First-principles data

DFT-PBEsol gives Mn$_2$FePtNi$_4$ (Pmm2, #25) ((010) plane strained biaxially by +3%) a lattice constant a of 3.681 Å, a b-axis lattice constant of 3.452 Å, a unit cell dimension c of 7.370 Å, a mass density of 10.56 g/cm3, an average nearest-neighbour interatomic distance of 2.485 Å and a smallest first-neighbour distance of iron of 2.455 Å.

DFT-PBE gives ordered Sn$_{0.5}$Si$_{0.5}$O$_2$ (C2, #5) a lattice constant a of 5.320 Å, a b-axis lattice constant of 9.429 Å, a unit cell dimension c of 9.002 Å, a mass density of 3.101 g/cm3, an average nearest-neighbour interatomic distance of 1.708 Å and a β angle of the conventional unit cell of 90.90 °.

DFT-PBEsol gives Si7Ge (Cm) a lattice constant a of 14.35 Å, a b-axis lattice constant of 3.845 Å, a unit cell dimension c of 6.657 Å, a mass density of 2.749 g/cm3, an average nearest-neighbour interatomic distance of 2.353 Å and a β angle of the conventional unit cell of 117.6 °.

DFT-PBE gives GeSe$_2$ (I$\bar{4}$2d, #122) (uniaxial strain ∥ [001]: +3%) a lattice constant a of 5.943 Å, a unit cell dimension c of 9.941 Å, a mass density of 4.362 g/cm3, an average nearest-neighbour interatomic distance of 2.404 Å, a smallest first-neighbour distance of selenium of 2.404 Å and a longest Se bond length in the first coordination shell of 2.404 Å. In experiments on unstrained GeSe2 (I-42d), a = 5.731, c = 9.691 Å (powder X-ray diffraction). In experiments on unstrained GeSe2 (amorphous), the density is 4.22 g/cm³.